Simulation summary

## gallium arsenide
rev-vdW-DF2 results
elastic constant C33: 101 GPa
elastic constant C44: 52.5 GPa
elastic constant C66: 52.5 GPa
observed: C44 59.6 GPa (cubic, 298 K)

## strontium hafnate (Pnma), on the r2SCAN structure
r2SCAN0 results
theoretical least direct gap: 7.01 eV
observed: SrHfO3 (Pnma): band gap 6.1 eV (film, spectroscopic ellipsometry)

## cesium metavanadate (Pbcm)
HSEsol results
lattice constant a: 5.422 Å
lattice constant b: 12.164 Å
lattice constant c: 5.727 Å
observed: a = 5.393, b = 12.249, c = 5.786 Å (diffraction, on the paper's own axes)

## chalcopyrite silver gallium selenide
HSE06 results
static dielectric constant: 10
observed: static permittivity 10.5 (single crystal, along a, unclamped)